Ag2ZnSiS4 (Pc), at 1.5 GPa / DFT-HSE06 / conduction-band effective mass: 0.23 m0
potassium hypochromate (I4̄2m) / DFT-PBEsol / volume per atom: 18.2 Å3/atom
half-Heusler ZrPdPb (F-43m) / SOGGA11-X / volume per atom: 22.4 Å3/atom
nitrogen (P6₃/mmc), +2% biaxial strain in the (0001) plane / HSE06+D3 / computed VBM–CBM gap: 9.26 eV; vs lab value: N2 (Pa-3): optical gap = 8.5 eV (film, 6 K, VUV absorption)
Pt₄Ni₅ (C2/m), spins ferromagnetic / DFT-PBEsol / E_f: -0.06 eV per atom
Hf₅TaGeC₃ (P3m1) / r²SCAN-L (remark: doubtful: it includes the strain energy of another functional's geometry) / E_f: -0.57 eV per atom
Ir₃Fe (Cmcm), +2% biaxial strain in the (001) plane / DFT-PBEsol / volume per atom: 13.7 Å3/atom
Mg4Au3In (P4/mmm) / DFT (LDA) / computed VBM–CBM gap: 0.00 eV
Ca₂TiO₄ (P4₁22) / DFT-HSE06 / E_f: -3.20 eV per atom
C6Cl4S4 (P21/c) / r²SCAN+D3(BJ) / volume per atom: 19.9 Å3/atom
Nb₂MoWSe₈ (Pm), +1% biaxial strain in the (001) plane / r²SCAN+D3(BJ) / maximum distance from W to its first-shell neighbors: 2.553 Å / out-of-plane strain ε⊥ for the (001) orientation: -0.579 %
Ti5Cr (Cmmm) / LAK / D(E) averaged from about 0.2 eV below to about 0.2 eV above EF: 1.040 states/eV per atom
W₂Ru₃Ni (Cm) / MACE-MPA-0 (machine-learned potential) / frequency of the lowest Γ-point optical mode (negative values denote imaginary frequencies): 57.96 cm⁻¹
In₃Bi₆SbAs₂ (C2/m) / DFT-HSE06 (remark: doubtful: it includes the strain energy of another functional's geometry) / E_f: 0.11 eV per atom
Ta₂NbPO₁₀ (Cm), on the lattice of Ta2NbVO10 / DFT-PBEsol / directionally averaged hole effective mass (harmonic mean): 1.817 m0
Mo₂Re₂S₃Te₅ (P3m1) / DFT-HSE06 (remark: doubtful: it includes the strain energy of another functional's geometry) / E_f: -0.20 eV per atom
Bi₄P₃Se (Pm) / DFT-PBEsol / frequency of the lowest Γ-point optical mode (negative values denote imaginary frequencies): 39.88 cm⁻¹
MnZnF₄ (Pnc2) / DFT-r2SCAN (remark: not the ground state) / S-wave velocity of the polycrystalline material: 2.526 km s⁻¹ / Debye temperature derived from elastic moduli: 369.4 K
Pb₇S₃Se₃Te (R3m), +2% biaxial strain in the (0001) plane / DFT-r2SCAN / unit-cell edge length a: 4.430 Å / unit-cell parameter c: 72.85 Å / density: 7.691 g/cm3 / average nearest-neighbour interatomic distance: 3.069 Å / shortest Te–neighbor distance in the first coordination shell: 3.236 Å / maximum distance from Te to its first-shell neighbors: 3.236 Å
1T-hafnium disulfide (P3̄m1) / optB88-vdW / bulk modulus K: 41 GPa; vs lab value: bulk modulus = 31.9 GPa
Cd₂Hg₂Te₃S (P1), -2% uniaxial strain along [001] / DFT-HSE06 / computed lowest direct band-gap energy E_dir: 0.697 eV / ΔE vs. the undeformed cell: 1.069 meV atom⁻¹ / uniaxial stress σ (positive in tension): -0.498 GPa
ScAgMo₂O₈ (P3̄m1) / DFT-HSE06 / unit-cell edge length a: 5.804 Å / unit-cell parameter c: 6.572 Å / density: 4.094 g/cm3 / average nearest-neighbour interatomic distance: 1.846 Å
Cu₅CoPd₃Pt (Pmm2) / MACE-MPA-0 (machine-learned potential) (remark: without LO-TO splitting) / top zone-centre optical mode: 218 cm⁻¹
Cs₂PdHgBr₆ (I4/mmm) / DFT-HSE06 / onset energy of strong light absorption (abs. coeff. 10/μm): 2.817 eV / RI at 589 nm: 2.152 / RI at 193 nm: 2.029 / k (193 nm): 0.303